Calculated properties

At the HSE level, the (110) CsCl-type rubidium bromide surface (8.6 Å thick layer) shows a conduction band minimum below the vacuum level of 1.29 eV.
According to r²SCAN, the (100) Al5PAs4 surface (space group No. 82) (17.8 Å thick layer) has a conduction band minimum below the vacuum level of 4.43 eV.
According to PBEsol+D3(BJ), the (110) zinc-blende aluminum arsenide surface (space group No. 216) (4.1 Å thick layer) has a conduction band minimum below the vacuum level of 3.63 eV. As measured, AlAs (zincblende, F-43m) has an electron affinity of 3.5 eV (298 K).
At the HSE level, a 2D sheet of NbMoReS6 shows a conduction band minimum below the vacuum level of 4.51 eV.
At the rev-vdW-DF2 level, a 2D sheet of W2S3Se (space group No. 6) (2L) (remark: doubtful) shows a conduction band minimum below the vacuum level of 4.07 eV.
At the HSE06@PBE level, the (010) InGaAlAs3 surface (space group No. 44) (4.1 Å thick layer) shows a conduction band minimum below the vacuum level of 3.53 eV.
According to r²SCAN, a sheet of BiSb3Se2S2Te2 has a conduction band minimum below the vacuum level of 4.81 eV.
According to GGA-PBEsol, the (110) zinc-blende ZnS surface (7.6 Å thick layer) has a conduction band minimum below the vacuum level of 3.57 eV. In the lab, it shows an electron affinity of 3.8 eV ((110) face, photoemission ionisation energy minus band gap).
At the GGA-PBE level, the (100) SiGe surface (space group No. 51) (5.9 Å film with H-terminated surfaces) shows a conduction band minimum below the vacuum level of 3.17 eV.
According to r²SCAN+rVV10, the (10-10) surface of cinnabar-type HgSe (space group P3121) (13.5 Å film) has a conduction band minimum below the vacuum level of 4.72 eV.
At the optB88-vdW level, the (001) GeSiO4 surface (space group No. 4) (21.4 Å thick layer) shows a conduction band minimum below the vacuum level of 5.73 eV.
According to PBEsol+D3(BJ), the (100) InAl2Sb3 surface (space group No. 44) (6.7 Å thick layer) has a conduction band minimum below the vacuum level of 4.57 eV.
At the GGA-PBE level, the (010) YSc2In2N5 surface (space group No. 44) (4.7 Å thick layer) shows a conduction band minimum below the vacuum level of 2.54 eV.
At the revPBE+D3(BJ) level, a sheet of GaSe shows a conduction band minimum below the vacuum level of 3.32 eV.
At the GGA-PBEsol level, the (010) calcium orthostannate surface (space group No. 55) (4.8 Å thick layer) shows a conduction band minimum below the vacuum level of 2.29 eV.
According to GGA-PBE, the (110) CsCl-type cesium iodide surface (space group No. 221) (9.9 Å thick layer) has a conduction band minimum below the vacuum level of 1.63 eV. Experimentally, CsI (Pm-3m) has an electron affinity of 0.1 eV.
According to LAK, the (010) MgSn2O3 surface (space group No. 11) (8.0 Å thick layer) has a conduction band minimum below the vacuum level of 3.08 eV.
According to HSE06@PBE, the (11-20) HgAs2O6 surface (space group No. 162) (9.9 Å thick layer) has a conduction band minimum below the vacuum level of 5.06 eV.
According to LDA, a sheet of Sb2Te3 (space group R-3m) (2 layers) has a conduction band minimum below the vacuum level of 4.36 eV.
According to PBE+D3(BJ), a 2D sheet of indium monoselenide (space group No. 160) (3L) has a conduction band minimum below the vacuum level of 4.66 eV. Measurements on InSe (layered, R3m) find an electron affinity of 4.45 eV (few layers).
According to GGA-PBE, the (010) Ge3STe2 surface (space group No. 8) (6.1 Å thick layer) has a conduction band minimum below the vacuum level of 4.12 eV.
At the WC level, the (11-20) TlAlPAs surface (space group No. 156) (6.2 Å thick layer) shows a conduction band minimum below the vacuum level of 4.67 eV.
According to SCAN, the (010) sodium metaaluminate surface (space group No. 33) (7.1 Å thick layer) has a conduction band minimum below the vacuum level of 2.51 eV.
At the PBE+D3(BJ) level, a 2D sheet of SnGeSe4 (space group No. 10) (1-layer-thick film) shows a conduction band minimum below the vacuum level of 5.49 eV.
At the r²SCAN+D3(BJ)-ATM level, a 2D sheet of GeSiP2 (space group No. 8) (1-layer-thick film) (remark: doubtful) shows a conduction band minimum below the vacuum level of 4.08 eV.
At the GGA-PBE level, the (110) chalcopyrite copper aluminum telluride surface (6.5 Å thick layer) shows a conduction band minimum below the vacuum level of 4.85 eV.
According to PBE+D3(BJ), the (010) Ba2CuO3 surface (space group No. 71) (8.2 Å thick layer) has a conduction band minimum below the vacuum level of 2.40 eV.
At the GGA-PBE level, the (010) surface of GaAlAs2 (space group Cm) (10.1 Å film) shows a conduction band minimum below the vacuum level of 4.24 eV.
At the LDA level, a 2D sheet of Y2Te2S shows a conduction band minimum below the vacuum level of 5.25 eV.
According to WC, the (100) magnesium metasilicate surface (space group No. 12) (15.5 Å thick layer) has a conduction band minimum below the vacuum level of 3.38 eV.
At the RPBE level, the (110) surface of InBi (space group F-43m) (9.7 Å film) shows a conduction band minimum below the vacuum level of 3.85 eV.
At the GGA-PBE level, the (11-20) silver antimony telluride surface (space group No. 166) (4.4 Å thick layer) shows a conduction band minimum below the vacuum level of 3.59 eV.